HfSiC₂ (P4̄m2), +2% isotropic strain within the (001) plane by DFT-r2SCAN -> volume 13 Å³ per atom
rorisite (CaFCl), P = 4 GPa by DFT (LDA) -> volume 15 Å³ per atom [observed: CaFCl (P4/nmm) at ambient pressure: volume = 17.23 Å³/atom (diffraction)]
ZnLa (Pm3̄m) by DFT-PBEsol -> volume 25 Å³ per atom [observed: volume = 26.37 Å³/atom (diffraction)]
Ru₃Al (Pm3̄n) by PET-OMAD-S (machine-learned potential) -> volume 14 Å³ per atom
L11 PtAg (R3̄m) by revPBE -> volume 17 Å³ per atom
wurtzite BP, +0.8% isotropic strain within the (112̄0) plane by SCAN -> volume 12 Å³ per atom [observed: unstrained BP (F-43m): volume = 11.68 Å³/atom (diffraction)]
zinc-blende CuCl by PET-OMAD-S (machine-learned potential) -> volume 18 Å³ per atom [observed: volume = 19.90 Å³/atom (diffraction)]
rock-salt SrTe (Fm-3m), at 1 GPa by DFT-r2SCAN -> volume 37 Å³ per atom
brucite MgH₂O₂, +0.5% [112̄0] uniaxial strain by PET-OMat-S+D3(BJ) (machine-learned potential) -> volume 8 Å³ per atom [observed: unstrained MgH2O2 (P-3m1): volume = 8.15 Å³/atom (diffraction)]
TaSiC₂ (P4̄m2) by DFT-PBEsol -> volume 12 Å³ per atom
Cs₂HgO₂ (I4/mmm) by DFT-r2SCAN -> volume 29 Å³ per atom [observed: volume = 27.46 Å³/atom (diffraction)]
villiaumite (NaF), P = 4.5 GPa by DFT-PBEsol -> volume 12 Å³ per atom [observed: NaF (Fm-3m) at ambient pressure: volume = 12.44 Å³/atom (303 K, diffraction)]
B2 NiAl (Pm-3m) by EAM (force field) -> volume 13 Å³ per atom [observed: volume = 11.96 Å³/atom (diffraction)]
Al₂CGe (P6₃/mmc) by DFT (LDA) -> volume 13 Å³ per atom
CuAu-type NaBi by DFT-PBEsol -> volume 28 Å³ per atom
GaAlSb₂ (R3m) by DFT-PBEsol -> volume 29 Å³ per atom
TaWN₂ (Imm2) by SevenNet-0 (machine-learned potential) -> volume 11 Å³ per atom
WMoCSi (P3m1) by PBE+SOC -> volume 13 Å³ per atom
L12 AlCu₃ by PBE+D3 -> volume 12 Å³ per atom
ilmenite-type MgGeO₃ (R3̄), P = 12 GPa by DFT-PBEsol -> volume 9 Å³ per atom [observed: MgGeO3 (R-3) at ambient pressure: volume = 9.67 Å³/atom (diffraction)]
zinc-blende AlP, -1% isotropic strain within the (001) plane by RPBE -> volume 21 Å³ per atom
SiSn (P6̄m2) by DFT-PBE -> volume 28 Å³ per atom
Cu₃Pt (Fm3̄m) by r²SCAN+SOC -> volume 13 Å³ per atom
Pd by MACE-MPA-0 (machine-learned potential) -> volume 16 Å³ per atom [observed: volume = 14.71 Å³/atom (diffraction)]
GaAlP₂ (P3m1), P = 2 GPa by DFT-PBEsol -> volume 20 Å³ per atom
GaBAs₂ (P4̄m2), -2% isotropic strain within the (001) plane by DFT-PBE -> volume 18 Å³ per atom
rock-salt YSb by PET-OMat-S (machine-learned potential) -> volume 30 Å³ per atom [observed: volume = 29.28 Å³/atom (diffraction)]
KTaO₃ (Pm3̄m), +2.4% isotropic strain within the (001) plane by DFT-PBEsol -> volume 13 Å³ per atom [observed: unstrained KTaO3 (Pm-3m): volume = 12.69 Å³/atom (298 K, diffraction)]
Li (Im-3m), started as I-43d by PET-OMat-S (machine-learned potential) -> volume 20 Å³ per atom [observed: volume = 21.05 Å³/atom (20 K, diffraction)]
L10 NiCu by DFT (LDA) -> volume 10 Å³ per atom
2H-Ag by SCC-DFTB (tight binding) -> volume 19 Å³ per atom [observed: volume = 17.81 Å³/atom (diffraction)]
ZrTaC2 (P4/nmm), 2 + 2 superlattice by DFT-PBEsol -> volume 12 Å³ per atom